Computed values

| crystal | space group | case | theory | remark | volume [Å³ per atom] | measured |
|---|---|---|---|---|---|---|
| hexagonal V₄C₂PS | P6̄m2 | - | SOGGA11 | - | 12 | - |
| RbYS2 | R-3m | - | PBEsol | - | 26 | volume = 26.95 Å³/atom (302 K, diffraction) |
| hexagonal TiAg₃ | P6₃/mmc | - | HSE03 | doubtful | 18 | - |
| Y6Cu2AlIn3 | I4mm | - | PET-MAD-S 1.6 (machine-learned potential) | - | 24 | - |
| monoclinic MgSc₂In | C2/m | - | PET-OMat-S (machine-learned potential) | - | 23 | - |
| Cd3Zn3S5Se | P3m1 | - | PET-OMAD-S (machine-learned potential) | - | 22 | - |
| 6H-SiC | P63mc | +3% biaxial strain in the (11-20) plane | PBEsol | - | 11 | unstrained SiC (6-layer polytype, P63mc): volume = 10.36 Å³/atom (diffraction) |
| AlNbO4 | P2/c | - | PBEsol | - | 10 | - |
| orthorhombic ordered Ga₀.₅Al₀.₅As₀.₇₅Sb₀.₂₅ | Fmm2 | - | MACE-MPA-0 (machine-learned potential) | - | 25 | - |
| L12 Ni₃Sn | - | - | r2SCAN | - | 13 | volume = 13.03 Å³/atom (diffraction) |
| Sr6Ca2N4Se | R3m | - | PBEsol | - | 26 | - |
| half-Heusler TaFeSb | F4̄3m | +2.4% isotropic strain within the (111) plane | PBEsol | - | 17 | - |
| titanium nitride (TiN) | - | +2.4% isotropic strain within the (111) plane | r2SCAN-L | - | 10 | unstrained TiN (Fm-3m): volume = 9.51 Å³/atom (diffraction) |
| HfZrO4 | I-4m2 | - | vdW-DF-C09 | - | 14 | - |
| Ba2MgIn3 | Cm | +0.75% biaxial strain in the (001) plane | HSE06 | - | 34 | - |
| full-Heusler Ba₂AuSb | - | - | SCAN | - | 35 | - |
| rhombohedral NaSr₂InI₆ | R3 | - | PBEsol | - | 43 | - |
| ilmenite-type magnesium metagermanate | R3̄ | - | PET-OMAD-S (machine-learned potential) | - | 10 | volume = 9.67 Å³/atom (diffraction) |
| tetragonal PbCu₂O₂ | I4₁/amd | - | HSE06 | - | 15 | PbCu2O2 (C2/c): volume = 15.08 Å³/atom (diffraction) |
| monoclinic silica (SiO₂) | C2 | - | r2SCAN | - | 15 | SiO2 (P3121): volume = 12.58 Å³/atom (diffraction) |
| hexagonal RbNa₅H₆ | P6̄2m | - | SevenNet-l3i5 (machine-learned potential) | - | 17 | - |
| tetragonal Nb₆Mn₄AgPd | I4/mmm | - | PBEsol | - | 15 | - |
| tetragonal Ti₂CuNi₃Al₂ | P4̄m2 | - | r2SCAN-L | - | 13 | - |
| rhombohedral indium oxide (In₂O₃) | R3m | - | r2SCAN | - | 13 | In2O3 (R-3c): volume = 12.61 Å³/atom (diffraction) |
| trigonal K₃Ta₂AsO₉ | P3̄m1 | - | r2SCAN+D3(BJ)-ATM | - | 12 | - |
| orthorhombic TiW₂RuN₂ | Imm2 | - | HISS | - | 12 | - |
| hexagonal ordered LaCuSb₀.₅P₀.₅ | P6̄m2 | - | PET-OMat-S (machine-learned potential) | - | 23 | - |
| orthorhombic Ba₄Au₂CuAgAs₄ | Imm2 | - | r2SCAN | - | 27 | - |
| orthorhombic magnesium ditelluride (MgTe₂) | Pnnm | - | PBEsol | - | 30 | MgTe2 (Pa-3): volume = 28.89 Å³/atom (diffraction) |
| AuSnBi | F-43m | - | PBEsol+SOC | - | 27 | - |
| monoclinic In₄AlGaN₆ | Pm | - | GFN1-xTB (tight binding) | - | 16 | - |
| monoclinic ordered In₀.₅Ga₀.₅As₀.₂₅Sb₀.₂₅P₀.₅ | Pm | - | r2SCAN+SOC | - | 26 | - |